Simulation summary

Crystal, Space group, System, Method, Result, measured
Rh6Pb2B, Fm-3m, -, derived from r²SCAN and from the RPA on formation and cohesion (on r²SCAN's orbitals), RPA heat of formation per unit volume 2.01 kJ/cm³, -
PbB2Se4, I422, -, derived from G0W0 from r²SCAN, "calculated smallest direct gap from G₀W₀, neglecting the electron–hole interaction 3.04 eV", -
AsS5Br, P1, -, r²SCAN+rVV10, enthalpy of formation -0.11 eV atom⁻¹, -
Gd5Y3O12, I2_12_12_1, -, HSE06 hybrid DFT, calculated energy gap 5.30 eV, -
Y2Te5, Cmcm, -, r2SCAN meta-GGA, shear modulus of elasticity 20.2 GPa; elastic modulus 52 GPa, -
Y2FeRh3, P6_3/mmc, (0001) facet, r2SCAN meta-GGA, vacuum work function 2.78 eV, -
CrVO4-type InPO4, -, -, r2SCAN meta-GGA, shear modulus of elasticity 58 GPa; elastic modulus 146 GPa, -
AlB2-type CrB2, -, -, r2SCAN meta-GGA, max. atomic moment 1.91 μB; saturation magnetic polarisation Js 0.00 T; absolute spin polarisation at the Fermi level 0.00 %; magnetic energy difference ΔE = E_other − EFM (lowest-energy other order) -28 meV per magnetic atom, "ordered moment 0.5 μB (hexagonal C32 (AlB2-type), single crystal, for Cr, neutron scattering)"
Fe2(C2O4)(HPO4)2·2H2O, P-1, -, r²SCAN+U+rVV10, calculated min. direct gap 3.00 eV, -
TeSe2, C2, -, diffusion Monte Carlo on cohesion (with LDA's fixed nodes), DMC cohesive energy 2.382 eV atom⁻¹, -
ScAsTe, P4/nmm, -, r2SCAN meta-GGA, density ρ 6.12 g/cm3; formation energy ΔEcp relative to the most competing phases 73 meV per atom; atomisation energy per atom 4.14 eV atom⁻¹; electronic density of states at the Fermi level N(EF) 0.32 per eV per atom, -
HfCo, Pm-3m, -, "PBEsol+DMFT at 600 K with a fixed double counting, paramagnetic", "gap in the paramagnetic DMFT spectral function 0.0 eV; mass enhancement m*/m from DFT+DMFT 1.74; electronic specific heat coefficient γ per formula unit from dynamical mean-field theory 9.1 mJ/(mol K²); largest single-axis instantaneous local moment from dynamical mean-field theory 1.50 μB; largest long-time local moment (z component, paramagnetic DMFT) 0.49 μB", -
C6O3N6, P2_1, (012) facet, r²SCAN+D4, surface energy per unit area 0.13 J/m^2, -
Ba10GdY4Cu15O35, Pmmm, -, r2SCAN meta-GGA, shear modulus of elasticity 65 GPa; elastic modulus 167 GPa, -
Sb8Se3, R-3m, (0001) facet, r²SCAN+D4, surface energy per unit area 0.18 J/m^2, -
Sc3RhAl3Si2, P-62m, (30-31) facet, r2SCAN meta-GGA, surface energy per unit area 1.72 J/m^2, -
HoNiAl, P-62m, "(21-31) facet, spin-unpolarized", r2SCAN meta-GGA, surface energy per unit area 1.57 J/m^2, -
Na2ZnS2, Ibam, -, r2SCAN meta-GGA, enthalpy of formation -1.17 eV atom⁻¹, -
antifluorite Na2O, -, -, r²SCANh, enthalpy of formation -1.35 eV atom⁻¹, formation enthalpy -414.22 kJ/mol (298.15 K)
Cd2Sn2As3N, C2, -, r2SCAN meta-GGA, density ρ 5.95 g/cm3; formation energy ΔEcp relative to the most competing phases 108 meV per atom; atomisation energy per atom 2.81 eV atom⁻¹; electronic density of states at the Fermi level N(EF) 0.00 per eV per atom, -
Dy3Fe2Si3, Cmcm, -, r2SCAN meta-GGA, mean atomic volume 18.7 Å³ per atom, -
CdZnGe2P4, I-4, -, HSE06 hybrid DFT, enthalpy of formation -0.21 eV atom⁻¹, -
Ag2BeSiSe4, I-4, (110) facet, r2SCAN meta-GGA, surface energy per unit area 0.53 J/m^2, -
Bi6Zn2Ru8O27, C2, (021) facet, r2SCAN meta-GGA, surface energy per unit area 1.00 J/m^2, -